DFT results

Cu-Pt-Ni compound Cu₂PtNi [P3m1] / SCAN (remark: doubtful: it includes the strain energy of another functional's geometry) / formation energy -0.02 eV per atom
SbBiSeTe₂ [R3m] / PBE+D3(BJ) / formation energy -0.24 eV per atom
Zn₄Se₃Te [Cm] / SCAN (remark: doubtful: it includes the strain energy of another functional's geometry) / formation energy -0.68 eV per atom
Li₆NBr₃ [Fm3̄m] / LDA / formation energy -1.28 eV per atom
GeZn₂O₃ [P6₃mc] / MACE-MPA-0 (machine-learned potential) / formation energy -1.31 eV per atom
CdPTe₃ [R3̄] / rev-vdW-DF2 / formation energy -0.05 eV per atom
AsGaSe₂Te [R3m] / LDA / formation energy -0.25 eV per atom
titanium platinum selenide TiPt₃Se₈ [C2/m] / r²SCAN+D3(BJ) / formation energy -0.61 eV per atom
Tl2SnSe3 [P-1] / rSCAN (remark: doubtful: it includes the strain energy of another functional's geometry) / formation energy -0.46 eV per atom
sodium yttrium fluoride NaYF₄ [R3̄m] / PET-MAD-S 1.6+D3(BJ) (machine-learned potential) / formation energy -4.00 eV per atom; vs measured: NaYF4 (alloy, P-6): formation enthalpy -2311 kJ/mol (298 K, oxide melt solution calorimetry)
Co-Al compound CoAl [R3̄m], spins ferromagnetic / PBEsol / formation energy -0.25 eV per atom; vs measured: CoAl (CsCl type, Pm-3m): formation enthalpy -26.4 kcal/mol
Sn4S3Se [R-3m] / PET-OMAD-S (machine-learned potential) / formation energy -0.46 eV per atom
ScInSiGeO7 [C2], C2 order with 0% unlike pairs / SevenNet-l3i5 (machine-learned potential) / formation energy -2.39 eV per atom
HfSiC₂ [P4̄m2] / SevenNet-l3i5 (machine-learned potential) (remark: doubtful: it relaxed to a cell whose proportions differ from the given one's by over 8%) / formation energy -0.13 eV per atom
V₅GeSi₂ [I4/mcm] / PBE / formation energy -0.49 eV per atom
SnSi₄C₅ [P3m1] / PET-MAD-S 1.6 (machine-learned potential) / formation energy -0.01 eV per atom